DFT results

Ca3Pd7Au2 in R-3m by r²SCAN → electronic density of states at the Fermi level N(EF) 0.46 per eV per atom
C12H11IO in No. 2 by r²SCAN+rVV10 → I NQCC (absolute value) 1722 MHz, highest ν_NQR(I) 516 MHz
Ge2N3H in No. 36 by HSE → theoretical energy gap 4.56 eV
β-gallium selenide in No. 194 by GW (G0W0@r²SCAN) → theoretical energy gap 2.22 eV [measured: band gap 2.01 eV (295 K, photoluminescence peak)]
Ga-1212 (Sr2PrCu2GaO7) by r²SCAN → electron effective mass 0.98 m_e
NiAs-type cobalt monoantimonide by r²SCAN → avg. Bader vol. (Co) 12.6 Å3, avg. Bader vol. (Sb) 20.9 Å3
Sr2RhPd3As4 in P-4m2 by r²SCAN → principal component of the electric field gradient at the strontium site 0.32 ×10²¹ V/m², Sr quadrupolar asymmetry parameter ηQ 0.82, Sr NQCC (absolute value) 2.37 MHz, highest ν_NQR(Sr) 0.373 MHz, principal component of the electric field gradient at the rhodium site 0.14 ×10²¹ V/m², Rh quadrupolar asymmetry parameter ηQ 0.00
SrBiO2I in No. 63 by r²SCAN → ∂Eg/∂p -40.1 meV/GPa, theoretical dE_g/d ln V 1.50 eV, theoretical direct-gap volume deformation potential aV -0.82 eV, bulk modulus B 37.3 GPa
VPd9Au2 in No. 123 by r²SCAN → smallest palladium–palladium separation d_min 2.70 angstrom, V–Pd nearest-neighbor distance 2.70 angstrom, Pd–Au nearest-neighbor distance 2.78 angstrom
Hf6CP2 in No. 14 by r²SCAN → theoretical energy gap 0.00 eV
SnSiO3 in R-3 by r²SCAN+rVV10 → volume per atom 13.3 Å³/atom
Y6RhAl2 in No. 189 by r²SCAN → average interband contribution to Im(ε) in the 800–2500 nm range 31